{"compound": "willemite-II Si3N4", "space_group": "I-43d", "method": "PET-MAD-S 1.6 (machine-learned potential)", "atomic volume [Å3/atom]": 9.6, "expt.": "Si3N4 (P63/m): volume 10.40 Å³/atom (295 K, diffraction)"}
{"compound": "Zr4C3Si", "space_group": "P63/mmc", "method": "PBEsol", "atomic volume [Å3/atom]": 14.3}
{"compound": "InCu3O2", "space_group": "R-3m", "method": "SevenNet-0 (machine-learned potential)", "remark": "doubtful: it relaxed to a cell whose proportions differ from the given one's by over 8%", "atomic volume [Å3/atom]": 14.7}
{"compound": "MgZnO2", "space_group": "R3m", "method": "PET-OMat-S (machine-learned potential)", "atomic volume [Å3/atom]": 12.3}
{"compound": "beta-PtTi", "method": "PBEsol", "atomic volume [Å3/atom]": 15.5, "expt.": "volume 16.26 Å³/atom (diffraction)"}
{"compound": "Li2GeWO6", "space_group": "P4/m", "method": "r2SCAN+rVV10", "atomic volume [Å3/atom]": 10.0}
{"compound": "CsLiCoF4", "space_group": "P4/mmm", "system": "at p = 1.5 GPa", "method": "r2SCAN", "atomic volume [Å3/atom]": 15.5}
{"compound": "face-centered cubic Pd", "system": "at p = 4.5 GPa", "method": "r2SCAN", "atomic volume [Å3/atom]": 14.6, "expt.": "Pd (Fm-3m) at ambient pressure: volume 14.75 Å³/atom (diffraction)"}